Calculated properties

rutile GeO2 (P42/mnm), N substituting for O, 1 in 16 / DFT (PBE) (remark: doubtful) / maximum atom-resolved spin moment 0.625 μB
TiMoN2 (P-6m2), (11-20) facet, 7.1 Å thick / DFT (LDA) / D(E) averaged from about 0.2 eV below to about 0.2 eV above E_F 0.641 states/eV per atom
BN (P3m1), point defect Be_B (site 1 of 2), 5.56% Be doping, +1% biaxial strain in the (0001) plane / rev-vdW-DF2 (remark: doubtful) / net spin magnetisation per cell 0.366 μB / maximum atom-resolved spin moment 0.028 μB
ScY2AlO6 (P-6m2), (11-20) surface, 7.1 Å film / DFT (r2SCAN) / γ_surf 1.18 J m-2
AuAg (P-6m2), (11-20) facet, 10.1 Å thick / DFT (PBE) (remark: doubtful) / D(E) averaged from about 0.2 eV below to about 0.2 eV above E_F 0.259 states/eV per atom
Hf2ZrSe6 (R-3), nanosheet, 2 layers thick / r²SCAN+D3(BJ)-ATM / E_vac − E_CBM 5.06 eV
ordered Cd0.75Mg0.25Se (R-3m), neutral point defect V_Se (next to 6 Cd), 32-atom cell, μ_i = μ_i(pure element) / optB86b-vdW (remark: doubtful: it includes the strain energy of another functional's geometry) / formation energy E_f 2.03 eV
NaFeAs (P4/nmm), (100) surface, 3.9 Å film / DFT (LDA) (remark: doubtful) / γ_surf 1.26 J m-2
fluorite-type CoSi2 (Fm-3m), In substituting for Si, 1 in 16 / r²SCAN+rVV10+SOC / D(E) averaged from about 0.4 eV below to about 0.4 eV above E_F 0.370 states/eV per atom
AlBP2 (P-4m2) / PBE+rVV10L / largest normal-mode wavenumber at the simulation cell's Brillouin-zone center 658.9 cm^-1
ScGe2SbTe5 (P3m1) / rVV10 / cell length a 4.285 angstrom / cell length c 17.28 angstrom
L12 Pt3Ni (Pm-3m), (111) facet, 9.0 Å thick / DFT (LDA) (remark: not the ground state) / D(E) averaged from about 0.2 eV below to about 0.2 eV above E_F 1.818 states/eV per atom / spin polarization around the Fermi energy -42.53 % / maximum atom-resolved spin moment 0.766 μB
In2GaAsSb2 (Imm2), (010) surface, 6.7 Å film / DFT (r2SCAN) / ionization energy 4.77 eV
MgScSe2I (I-4m2) / DFT (PBEsol) / bulk modulus 44 GPa
zinc-blende GaP (F-43m) / DFT (PBEsol) / V/N 20.1 A^3/atom; vs lab value: volume = 20.24 Å³/atom (diffraction)
VNi2, thin film exposing the (010) face, thickness ≈ 7 Å, Cr substituted for the outermost V / LDA (VWN) / D(E) averaged from about 0.2 eV below to about 0.2 eV above E_F 1.401 states/eV per atom / spin polarization around the Fermi energy 3.56 % / maximum atom-resolved spin moment 2.188 μB
Ni2Cu3 (C2/m), (100) facet, 7.2 Å thick / DFT (PBEsol) / γ_surf 2.40 J m-2
CdO, thin film exposing the (110) face, thickness ≈ 9 Å, Mg substituted for the outermost Cd / DFT (r2SCAN) / ionization energy 5.61 eV
ordered BiSb0.75As0.25 (R3m) / DFT (PBEsol) / V/N 31.3 A^3/atom
corundum-type In2O3, (0001) facet, 4.8 Å thick / r²SCAN+D4 / ionization energy 5.65 eV; vs lab value: In2O3 (Ia-3): ionisation energy = 8.15 eV
Zr4PtZn (C2/m), (100) facet, 21.7 Å thick / DFT (PBEsol) / D(E) averaged from about 0.2 eV below to about 0.2 eV above E_F 1.038 states/eV per atom
Sr3Ca4La (Im-3m) / DFT (PBEsol) / bulk modulus 17 GPa
NbCu (P63/mmc), (10-10) facet, 13.8 Å thick / DFT (PBEsol) / D(E) averaged from about 0.2 eV below to about 0.2 eV above E_F 0.702 states/eV per atom
O3-NaTiO2, (11-20) facet, 9.0 Å thick / DFT (PBE) / ⟨d_NN⟩ 2.059 angstrom / extent of the slab's atomic coordinates along the surface normal 8.067 angstrom / separation of the closest pair of atoms 1.921 angstrom